Within r²SCAN, AlGaSrTe4 (space group P4/nbm) is found to have a density ρ of 4.888 g/cm^3, a mean nearest-neighbour (NN) spacing of 2.760 Å, a lattice parameter a of 8.368 Å, a unit-cell parameter c of 6.741 Å and a mean distance d_avg of the 2 nearest atoms from the Te site of 2.640 Å.
GaLu3SiGe3O14 (space group C2/m) was studied in r²SCAN, where its density ρ equals 7.874 g/cm^3, its mean nearest-neighbour (NN) spacing equals 1.887 Å, its lattice parameter a equals 11.70 Å, its unit-cell edge length b equals 6.912 Å, its unit-cell parameter c equals 6.755 Å and its lattice angle β of the conventional cell equals 124.7 °.
Within r²SCAN, RbBaCO3F (space group P-6m2) is found to have a density ρ of 3.751 g/cm^3, a mean nearest-neighbour (NN) spacing of 1.912 Å, a lattice parameter a of 5.526 Å, a unit-cell parameter c of 5.052 Å and a mean distance d_avg of the 8 nearest atoms from the Ba site of 2.716 Å.
BaPd2Ag4 (space group I4/mmm) was studied in r²SCAN, where its density ρ equals 9.266 g/cm^3, its mean nearest-neighbour (NN) spacing equals 2.816 Å, its lattice parameter a equals 7.105 Å, its unit-cell parameter c equals 5.550 Å and its mean distance d_avg of the 4 nearest atoms from the Ba site equals 3.062 Å.
Within r²SCAN, ZnPb5S3Se3 (space group R3) is found to have a density ρ of 6.115 g/cm^3, a mean nearest-neighbour (NN) spacing of 2.678 Å, a lattice parameter a of 8.535 Å, a unit-cell parameter c of 18.52 Å and a mean distance d_avg of the 4 nearest atoms from the Pb site of 2.930 Å.
TiHf3S8 (space group R-3m) was studied in r²SCAN, where its density ρ equals 5.244 g/cm^3, its mean nearest-neighbour (NN) spacing equals 2.489 Å, its lattice parameter a equals 7.285 Å, its unit-cell parameter c equals 17.36 Å, its mean nearest-neighbour (NN) distance of titanium for a coordination number of 6 equals 2.455 Å and its mean nearest-neighbour (NN) distance of hafnium for a coordination number of 6 equals 2.536 Å.
Within r²SCAN, KAuS (space group Cmcm) is found to have a density ρ of 5.380 g/cm^3, a mean nearest-neighbour (NN) spacing of 2.617 Å, a lattice parameter a of 6.320 Å, a unit-cell edge length b of 7.848 Å, a unit-cell parameter c of 6.674 Å and a mean distance d_avg of the 13 nearest atoms from the K site of 3.560 Å. In the lab, KAuS (Cmcm) shows a = 6.304, b = 7.85, c = 6.52 Å (diffraction, on the paper's own axes).
MgLaNi2Bi2 (space group P-3m1) was studied in r²SCAN, where its density ρ equals 8.962 g/cm^3, its mean nearest-neighbour (NN) spacing equals 2.784 Å, its lattice parameter a equals 4.477 Å, its unit-cell parameter c equals 7.457 Å and its mean distance d_avg of the 10 nearest atoms from the Bi site equals 2.989 Å.
Within r²SCAN, InRu2Nb (space group I4/mmm) is found to have a density ρ of 10.68 g/cm^3, a mean nearest-neighbour (NN) spacing of 2.745 Å and a mean nearest-neighbour (NN) distance of indium for a coordination number of 8 of 2.745 Å.
Within r²SCAN, GaAuS2 (space group P42/m) is found to have a density ρ of 4.811 g/cm^3, a mean nearest-neighbour (NN) spacing of 2.306 Å, a lattice parameter a of 6.097 Å, a unit-cell parameter c of 6.144 Å and a mean distance d_avg of the 4 nearest atoms from the Ga site of 2.317 Å.
Mg3Sc4Ti (space group P4/mmm) was studied in r²SCAN, where its density ρ equals 2.745 g/cm^3, its mean nearest-neighbour (NN) spacing equals 3.123 Å, its lattice parameter a equals 3.227 Å, its unit-cell parameter c equals 17.46 Å and its mean distance d_avg of the 12 nearest atoms from the Ti site equals 3.086 Å.
Within HSE06, KScTe2 (space group R3m) is found to have a density ρ of 3.932 g/cm^3, a mean nearest-neighbour (NN) spacing of 3.050 Å, a lattice parameter a of 4.307 Å, a unit-cell parameter c of 26.75 Å and a mean distance d_avg of the 5 nearest atoms from the K site of 3.528 Å.
SnCdCu2S2Se2 (space group Fmm2) was studied in r²SCAN, where its density ρ equals 5.280 g/cm^3, its mean nearest-neighbour (NN) spacing equals 2.387 Å, its lattice parameter a equals 8.072 Å, its unit-cell edge length b equals 8.078 Å, its unit-cell parameter c equals 11.20 Å and its mean distance d_avg of the 4 nearest atoms from the Sn site equals 2.511 Å.
NiScLiSi (space group F-43m) (-1.2% equibiaxial strain in (001)) was studied in HSE06, where its density ρ equals 4.467 g/cm^3, its mean nearest-neighbour (NN) spacing equals 2.558 Å, its minimum first-shell distance around Si equals 2.558 Å, its maximum first-shell bond length around silicon equals 2.558 Å and its perpendicular strain ε⊥ along the (001) normal equals 0.928 %.
Within r²SCAN, Ti5Nb3 (space group P4/mmm) is found to have a density ρ of 6.176 g/cm^3, a mean nearest-neighbour (NN) spacing of 2.819 Å, a lattice parameter a of 3.441 Å, a unit-cell parameter c of 11.77 Å and a mean distance d_avg of the 8 nearest atoms from the Ti site of 2.852 Å.
ZnNa2KH5 (space group Immm) was studied in r²SCAN, where its density ρ equals 2.229 g/cm^3, its mean nearest-neighbour (NN) spacing equals 2.072 Å, its lattice parameter a equals 3.650 Å, its unit-cell edge length b equals 5.780 Å, its unit-cell parameter c equals 10.98 Å and its mean distance d_avg of the 6 nearest atoms from the Zn site equals 1.871 Å.